Formula & Symmetry & Theory & Result & experiment \\
\hline
rhombohedral O1 Tl2 & R$\bar{3}$m & rev-vdW-DF2 & a-axis lattice constant 3.566 angstrom; c-axis lattice parameter 38.419 angstrom & a = 3.516, c = 37.84 Å (anti-CdI2 polytype, rhombohedral) \\
A15 Ti$_{3}$Ir & - & RPBE & a-axis lattice constant 5.053 angstrom & a = 5.012 Å (A15) \\
NdTe2 & P4/nmm & vdW-DF3-opt2 & a-axis lattice constant 4.469 angstrom; c-axis lattice parameter 9.111 angstrom & a = 4.377, c = 9.06 Å (Cu2Sb type) \\
Ni3Ti-type HfPd$_{3}$ & - & hybrid DFT (HSE06) & a-axis lattice constant 5.620 angstrom; c-axis lattice parameter 9.228 angstrom & a = 5.595, c = 9.192 Å (DO24) \\
ThSi2-type BaGe$_{2}$ & I4$_{1}$/amd & optB88-vdW & a-axis lattice constant 4.792 angstrom; c-axis lattice parameter 14.864 angstrom & a = 4.755, c = 14.73 Å (alpha-ThSi2 type, high-pressure phase, X-ray diffraction) \\
orthorhombic Cd1 Cs1 Dy1 Se3 & Cmcm & vdW-DF2 & a-axis lattice constant 4.402 angstrom; cell length b 16.373 angstrom; c-axis lattice parameter 11.484 angstrom & a = 4.242, b = 15.827, c = 11.083 Å (153 K, diffraction, on the paper's own axes) \\
α-Ti & P63/mmc & OFR2 & a-axis lattice constant 2.917 angstrom; c-axis lattice parameter 4.619 angstrom & a = 2.95 Å (α, hexagonal) \\
orthorhombic Ba2 Gd1 In1 Te5 & Cmc2$_{1}$ & BLYP & a-axis lattice constant 4.686 angstrom; cell length b 21.254 angstrom; c-axis lattice parameter 14.734 angstrom & a = 4.501 Å (153 K, X-ray diffraction, on the paper's own axes) \\
2-MnP$_{4}$ & - & PBE+D3 & a-axis lattice constant 5.059 angstrom; cell length b 5.765 angstrom; c-axis lattice parameter 5.807 angstrom; α 107.41 °; lattice parameter β 115.91 °; γ 93.88 ° & a = 5.861, b = 5.104, c = 5.836 Å (diffraction, on the paper's own axes) \\
lacunar spinel AlV$_{4}$S$_{8}$ & F$\bar{4}$3m & vdW-DF3-opt2 & a-axis lattice constant 9.574 angstrom & a = 9.688 Å (single crystal, single-crystal X-ray diffraction) \\
InI & Cmcm & AM05 & a-axis lattice constant 4.789 angstrom; cell length b 12.615 angstrom; c-axis lattice parameter 4.773 angstrom & a = 4.75, b = 12.76, c = 4.91 Å (diffraction, on the paper's own axes) \\
chalcopyrite ZnGeAs$_{2}$ & - & SCAN & a-axis lattice constant 5.658 angstrom; c-axis lattice parameter 11.187 angstrom & a = 5.672, c = 11.153 Å (chalcopyrite, 298 K) \\
orthorhombic CaAl$_{2}$Si$_{2}$O$_{7}$(OH)$_{2}$·H$_{2}$O & Cmcm & revTPSS & a-axis lattice constant 5.851 angstrom; cell length b 8.853 angstrom; c-axis lattice parameter 13.185 angstrom & a = 5.85, b = 8.79, c = 13.122 Å (orthorhombic room-temperature phase (Cmcm), 300 K, X-ray diffraction, on the paper's own axes) \\
fluorite-type AuGa$_{2}$ & - & AM05 & a-axis lattice constant 6.077 angstrom & a = 6.095 Å (cubic) \\
cubic Au & Fm$\bar{3}$m & MS2 & a-axis lattice constant 4.076 angstrom & a = 4.08 Å (fcc) \\
Th3P4-type Nd$_{3}$Te$_{4}$ & - & DFT (PBEsol) & a-axis lattice constant 9.385 angstrom & a = 9.43 Å (diffraction) \\
monoclinic Nb2 O15 Pb2 Se4 & C2/c & r2SCAN+D4 & a-axis lattice constant 26.600 angstrom; cell length b 7.017 angstrom; c-axis lattice parameter 7.670 angstrom; lattice parameter β 94.32 ° & - \\
2MC-Sb$_{5}$O$_{7}$I & - & vdW-DF-cx & a-axis lattice constant 6.739 angstrom; cell length b 12.524 angstrom; c-axis lattice parameter 13.321 angstrom; lattice parameter β 121.28 ° & - \\
Na$_{2}$SO$_{4}$-V & - & PBE0 & a-axis lattice constant 5.886 angstrom; cell length b 9.858 angstrom; c-axis lattice parameter 12.318 angstrom & a = 5.86 Å (oF56, on the paper's own axes) \\
AgCd2GaS4 & Pmn21 & DFT (PBE) & a-axis lattice constant 8.235 angstrom; cell length b 7.004 angstrom; c-axis lattice parameter 6.690 angstrom & a = 8.139, b = 6.939, c = 6.601 Å (on the paper's own axes) \\
tetragonal Al1 Ge1 Nd1 & I4$_{1}$md & rVV10 & a-axis lattice constant 4.304 angstrom; c-axis lattice parameter 14.794 angstrom & a = 4.231, c = 14.636 Å (tetragonal LaPtSi type, 173 K, single crystal x-ray diffraction) \\
orthorhombic Cl1 Fe1 O1 & Pmmn & LAK & a-axis lattice constant 3.362 angstrom; cell length b 3.753 angstrom; c-axis lattice parameter 7.938 angstrom & a = 3.79 Å (on the paper's own axes) \\
Ag2In2GeSe6 & Cc & revTPSS & a-axis lattice constant 12.714 angstrom; cell length b 7.608 angstrom; c-axis lattice parameter 12.677 angstrom; lattice parameter β 109.84 ° & a = 12.692, b = 7.492, c = 12.644 Å (on the paper's own axes) \\
orthorhombic Cs1 O6 Sc1 Se2 & Pnma & DFT (r2SCAN) & a-axis lattice constant 17.616 angstrom; cell length b 5.632 angstrom; c-axis lattice parameter 7.022 angstrom & a = 17.48, b = 5.604, c = 6.992 Å (298 K, diffraction, on the paper's own axes) \\